| crystal | space group | case | theory | average volume per atom [A^3/atom] | experimental value |
|---|---|---|---|---|---|
| Ga2AlInO6 | R3, no. 146 | +3% strain applied along the [1-100] axis | PET-MAD-S 1.6+D3(BJ) (machine-learned potential) | 10.1 | - |
| cubic TiSrO3 | - | at 20 GPa | rSCAN | 11.0 | TiSrO3 (Pm-3m) at ambient pressure: volume = 11.85 Å³/atom (diffraction) |
| Pb2Si6CGe7 | P3m1 | at 1.5 GPa | MACE-MPA-0 (machine-learned potential) | 22.0 | - |
| WMo7N8 | P2/m | - | MACE-MPA-0 (machine-learned potential) | 9.9 | - |
| MnS | F-43m, no. 216 | at 2 GPa | GGA-PBEsol | 19.0 | MnS (F-43m) at ambient pressure: volume = 21.95 Å³/atom (diffraction) |
| ZrSiS | P4/nmm | +1.6% uniaxial strain along [100] | GGA-PBE | 17.3 | unstrained ZrSiS (P4/nmm): volume = 16.95 Å³/atom (diffraction) |
| rock-salt ZnO | Fm-3m, no. 225 | - | GGA-PBE | 10.1 | ZnO (P63mc): volume = 11.90 Å³/atom (293 K, diffraction) |
| Ti2PbSrO6 | P4/mmm, no. 123 | - | rSCAN | 12.0 | - |